Q: What does DFT (PBEsol) give for monoclinic IrSn [P21/c]?
A: The volume is 17 Å³/atom.
Experiment gives IrSn (P63/mmc) a volume of 19.05 Å³/atom (diffraction).

Q: What does rev-vdW-DF2 give for SO2 [Fm-3m]?
A: The volume is 10 Å³/atom.
When SO2 (Aea2) is measured, the volume is 18.45 Å³/atom (143 K, diffraction).

Q: What does PET-OMat-S (machine-learned potential) give for tetragonal AlN7Sc6 [I4/mmm] (under 4.5 GPa pressure)?
A: The volume is 11 Å³/atom.

Task: estimate the r2SCAN meta-GGA result for rhombohedral Mg3O6Y2 [R3m].
Answer: volume 14 Å³/atom

Q: What does PET-OMat-S (machine-learned potential) give for monoclinic CLaMn2Si2Y [Cm]?
A: The volume is 17 Å³/atom.

Q: What does r2SCAN meta-GGA give for La2RuAlO6 [R-3]?
A: The volume is 12 Å³/atom.

Task: estimate the DFT (PBEsol) result for triclinic As2Cu3Na3S6Se2 [P1].
Answer: volume 22 Å³/atom

Task: estimate the DFT (PBEsol) result for tetragonal FeGe3La [I4mm].
Answer: volume 18 Å³/atom
In experiments on it, the volume is 19.01 Å³/atom (295 K, diffraction).

Task: estimate the HSE12s result for tetragonal Cu2Pb4VZr [P4mm] (remark: doubtful).
Answer: volume 22 Å³/atom

Task: estimate the rVV10 result for monoclinic MoSe8Ti2Zr [C2/m] (ε_biax = +3% in the (100) plane).
Answer: volume 24 Å³/atom

Q: What does r2SCAN meta-GGA give for monoclinic CrMoV8 [C2/m]?
A: The volume is 13 Å³/atom.

Q: What does Stillinger-Weber (force field) give for trigonal ordered Hg0.25Cd0.75Se0.75Te0.25 [P3m1]?
A: The volume is 29 Å³/atom.